Within PET-OMat-S (machine-learned potential), Sn3Ge2SiN8 (R3m) is found to have an elastic constant C44 of 118.9 GPa, a Poisson's ratio (Hill) of 0.214, a Vickers hardness (empirical model) of 20.16 GPa, a polycrystalline longitudinal elastic wave velocity v_l of 7.468 km s⁻¹, a transverse sound velocity v_t of the polycrystalline aggregate of 4.503 km s⁻¹ and a Debye temperature from elastic constants of 655.6 K.
Within DFT (r2SCAN), La2TeSeH2 (P-6m2) is found to have a directional harmonic mean hole mass ⟨1/m_h*⟩⁻¹ of 2.095 m₀.
SrSiP2 (I-42d) was studied in DFT (r2SCAN), where its CBM effective mass equals 0.53 m₀.
Within DFT (r2SCAN), LiScPtSn (F-43m) (+3% biaxial strain parallel to (001)) is found to have a computed minimum direct band gap of 1.382 eV.
CoPt3 (Pm-3m) (-3% biaxial strain parallel to (001)) was studied in r²SCAN+SOC, where its N(E) within ~0.2 eV of E_F equals 0.797 states/eV per atom, its largest atomic spin magnetic moment equals 2.225 μ_B and its maximum magnitude of the site-projected orbital moment equals 0.051 μ_B. Experimentally, unstrained CoPt3 (Pm-3m) has an ordered moment of 1.64 μB (for Co, polarized neutron diffraction).
InGa3P2Sb2 (P-4m2) was studied in DFT (LDA) (remark: doubtful: the gap is so narrow that the bands may be crossed or inverted), where its computed band gap equals 0.11 eV.
Be2Cd4SeTe5 (P3m1) was studied in DFT (PBEsol), where its bulk modulus B equals 47 GPa.
Within DFT (PBEsol), CsRb2Ir3S6 (Cm) (under biaxial strain of +2% in the (001) plane, other dimensions fixed) (remark: without LO-TO splitting) is found to have an ω_max(Γ) of 359 cm^-1.
Within hybrid DFT (HSE06), ordered ZnS0.5Te0.5 (R3m) (+1% biaxial strain parallel to (10-10)) is found to have a computed band gap of 1.16 eV. Experiment gives unstrained ZnS0.5Te0.5 (alloy) a band gap of 2.36 eV.
Within BEEF-vdW, Ti4MoCu3 (P4/mmm) (lattice fixed to that of Ti4MoRu3) is found to have a magnetization M of 0.24 Bohr magnetons per atom.
Ta3Nb3As3SbP2 (C2) was studied in r²SCAN+SOC (remark: doubtful: it includes the strain energy of another functional's geometry), where its formation energy referenced to the Imm2 phases of TaNbAsP and TaNbAsSb equals 44.26 meV per atom.
Within mBEEF, TiCo4Ga (F-43m) (lattice fixed to that of LuCo4Ga) (remark: doubtful) is found to have a N(E) within ~0.2 eV of E_F of 1.000 states/eV per atom, a spin polarization near the Fermi level of -49.10 % and a largest atomic spin magnetic moment of 1.594 μ_B.
Within DFT (PBEsol), Au2Al (Cmc21) is found to have a mean atomic volume of 16.9 Å^3/atom.
Within DFT (r2SCAN), Cu2CdSiS4 (Pc) is found to have a lowest zone-center optical phonon frequency (negative if imaginary) of 55.00 cm^-1.
Within SevenNet-l3i5 (machine-learned potential), MgRh2PtB (P4/mmm) is found to have an elastic constant C44 of 19.05 GPa, a Poisson's ratio (Hill) of 0.389, a polycrystalline longitudinal elastic wave velocity v_l of 4.930 km s⁻¹, a transverse sound velocity v_t of the polycrystalline aggregate of 2.101 km s⁻¹ and a Debye temperature from elastic constants of 292.1 K.
Within HISS, FeIr2Rh (I-4m2) (under 4 GPa pressure) is found to have a mean atomic volume of 13.4 Å^3/atom.